Computed values

1. HfSiO4 (C2221): SevenNet-0 (machine-learned potential) mean atomic volume 21.5 Å3/atom; vs measured: HfSiO4 (I41/amd): volume 10.73 Å³/atom (diffraction)
2. indium iron oxide (InFeO3) (R3c, rhombohedral), FM state: DFT (LDA) lattice parameter along the a axis 5.165 Å, cell parameter along the c axis 12.77 Å, density ρ 7.385 g/cm3, average nearest-neighbor distance 1.932 Å
3. C2Ge2Si3Zr (P3m1, trigonal): r2SCAN+rVV10 electronic DOS in a window of about ±0.2 eV centered on the Fermi energy 0.255 states/eV per atom
4. potassium scandium oxide (KScO2) (R-3m, rhombohedral), uniaxial [1-100] strain of -1.5%: DFT-PBEsol mean atomic volume 13.4 Å3/atom
5. strontium zinc molybdenum oxide (Sr2ZnMoO6) (Fm-3m, cubic), at p = 5 GPa: DFT-PBE lowest ω_opt(Γ) (< 0 if imaginary) -147.1 cm^-1
6. niobium phosphide (NbP) (Pnma, orthorhombic), biaxially strained by +3.6% in the (100) plane: DFT-PBEsol longest Nb bond length in the first coordination shell 2.739 Å, ε_zz (z normal to the (100) plane) -2.923 %
7. Heusler-type Mn3Si: SevenNet-l3i5 (machine-learned potential) lowest ω_opt(Γ) (< 0 if imaginary) 206.3 cm^-1
8. MoSeTe (P3m1): MACE-MPA-0 (machine-learned potential) (remark: doubtful: it includes the strain energy of another functional's geometry) relative energy vs. the P-6m2 ordering with 0% heteroatomic pairs -1.210 meV per atom
9. cubic BN, biaxially strained by -1.6% in the (001) plane: DFT-PBE mean atomic volume 5.8 Å3/atom; vs measured: unstrained BN (F-43m): volume 5.91 Å³/atom (diffraction)
10. AlSe, sheet: LAK conduction band minimum below the vacuum level 3.29 eV
11. Mo-Mn compound MoMn (P4/mmm, tetragonal): DFT-PBEsol formation enthalpy 0.13 eV/atom
12. CdMg3S3Se3Zn2 (P31m, trigonal), uniaxial [0001] strain of -1.2%: DFT-PBEsol mean transverse strain ε_trans 0.356 %
13. S3SeSnTi (P3m1, trigonal), biaxially strained by +2.4% in the (0001) plane: PBE+D3(BJ) energy relative to the unstrained structure 9.943 meV per atom, average in-plane normal stress (+ tensile, − compressive) 3.086 GPa
14. iron germanide (FeGe2) (Fmmm, orthorhombic), biaxially strained by -1% in the (001) plane: DFT-PBEsol lattice parameter along the a axis 4.909 Å, cell length b 8.150 Å, cell parameter along the c axis 8.165 Å, density ρ 8.178 g/cm3, average nearest-neighbor distance 2.485 Å, shortest Ge–neighbor distance in the first coordination shell 2.499 Å; vs measured: unstrained FeGe2 (tetragonal, I4/mcm): density 7.7 g/cm³
15. hafnium vanadium oxide (HfV2O6) (P-3m1, trigonal): DFT-PBE mean atomic volume 9.7 Å3/atom
16. GeSnTe2 (Cm, monoclinic): HSE06@PBE calculated minimum direct band gap 0.740 eV